First-principles data

Compound & Space group & System & Method & Remark & Result & measured \\
\hline
ZrNb$_3$O$_8$ (zirconium niobium oxide) & Cmmm, No. 65 & - & DFT-PBE & - & electronic density of states near the Fermi level (within about 0.4 eV) 0.564 states/eV per atom & - \\
CsAuBr2Cl & Cm & biaxially strained by -1% in the (100) plane & DFT-PBEsol & - & E(ε) − E(0) 0.755 meV/atom; mean in-plane normal stress in the tension-positive convention -0.338 GPa & - \\
SrNi$_2$As$_2$ (strontium nickel arsenide) & I4/mmm, No. 139 & +3% biaxial strain in the (001) plane & RPBE & without LO-TO splitting & highest phonon wavenumber at q = 0 (without LO–TO splitting) 204 cm⁻¹ & - \\
Ba4Zn2AsPBi2 & Cm & +3% biaxial strain in the (001) plane, other dimensions held & PBE+D3(BJ) & - & hole conductivity effective mass (directional harmonic mean) 0.178 mₑ & - \\
intermetallic Co$_2$PtPd & P4/mmm, No. 123 & - & DFT-PBE & - & D$_{calc}$ 12.98 g cm⁻³; mean distance to the closest neighbouring atom 2.659 Å; unit-cell edge length a 2.681 Å; cell parameter along the c axis 7.463 Å; Co-site bond length averaged over the 12 nearest neighbours 2.667 Å & - \\
Mg$_3$As$_2$ (magnesium arsenide) & Pn-3m, No. 224 & +2.4% biaxial strain in the (001) plane & DFT-PBEsol & - & softest optical mode frequency at q = 0 (negative if unstable) -46.42 cm⁻¹ & - \\
Ge$_5$C$_3$ & P3m1, No. 156 & at 4 GPa & GFN1-xTB (tight binding) & - & electronic density of states near the Fermi level (within about 0.2 eV) 0.399 states/eV per atom & - \\
α-Sn & Fd-3m & at 1 GPa & DFT (r2SCAN) & - & electronic density of states near the Fermi level (within about 0.2 eV) 0.025 states/eV per atom & - \\
SnGeSb$_4$Te$_8$ & Cm, No. 8 & +2% uniaxial strain along [001] & PET-MAD-S 1.6 (machine-learned potential) & - & volume 34.8 A^3/atom & - \\
Zn$_3$Sb$_2$P$_4$ & P-43m, No. 215 & - & r2SCAN+rVV10 & - & computed E$_g$ 0.00 eV & - \\
CrCl$_2$ (chromium chloride) & Pnn2, No. 34 & - & optB88-vdW & - & largest on-site spin moment 3.767 Bohr magnetons & CrCl2 (distorted rutile, Pnnm): ordered moment 3.86 μB (for Cr) \\
CaMnN$_2$ (calcium manganese nitride) & P6$_3$/mmc, No. 194 & spins alternating (10-10) planes & DFT (LDA) & doubtful: it includes the strain energy of another functional's geometry & energy difference ΔE with respect to the ferromagnetically initialised state -36.18 meV per Mn atom & - \\
TaWSe4 & P-6m2 & -0.75% uniaxial strain along [11-20] & PBE+D3(BJ) & - & volume 20.3 A^3/atom & - \\
LaNiCoGe$_2$ (lanthanum nickel cobalt germanide) & I-4m2, No. 119 & - & PET-OMat-S (machine-learned potential) & - & C$_{44}$ 63.97 GPa & - \\
CdZn9 & Amm2 & at 2.5 GPa & DFT-PBEsol & - & volume 14.3 A^3/atom & - \\
GaAlSb$_2$ (gallium aluminum antimonide) & P-4m2, No. 115 & - & DFT-PBEsol & doubtful & ε(0) 17.9 & - \\
CuPt-ordered Ga$_2$PAs & - & +0.8% uniaxial strain along [0001] & DFT-PBE & - & avg. transverse strain ε$_T$ -0.129 % & - \\
Mo$_3$SnS$_8$ (molybdenum tin sulfide) & Imm2, No. 44 & - & GFN1-xTB (tight binding) & - & electronic density of states near the Fermi level (within about 0.4 eV) 0.197 states/eV per atom & - \\
Al$_4$Sb$_3$As & P-43m, No. 215 & - & DFT-PBEsol & without LO-TO splitting & highest phonon wavenumber at q = 0 (without LO–TO splitting) 349 cm⁻¹ & - \\
H$_2$ZnSO$_5$ & P-1, No. 2 & -3.6% biaxial strain in the (100) plane & PET-MAD-S 1.6 (machine-learned potential) & - & volume 9.4 A^3/atom & unstrained H2ZnSO5 (C2/c): volume 9.83 Å³/atom (diffraction) \\
Pt$_3$PdGeSi$_3$ & Pm, No. 6 & - & PET-OMat-S (machine-learned potential) & - & volume 15.6 A^3/atom & - \\
Fe4ZnB4Si & Cmmm & nonmagnetic calculation & LAK & - & electronic density of states near the Fermi level (within about 0.2 eV) 0.521 states/eV per atom & - \\
CoNiCu2 & Pmm2 & - & PET-OMat-S (machine-learned potential) & - & bulk modulus 171 GPa & - \\
MoSiC$_2$ & P6$_3$mc, No. 186 & - & DFT (LDA) & - & formation energy from the elements 0.29 eV/atom & - \\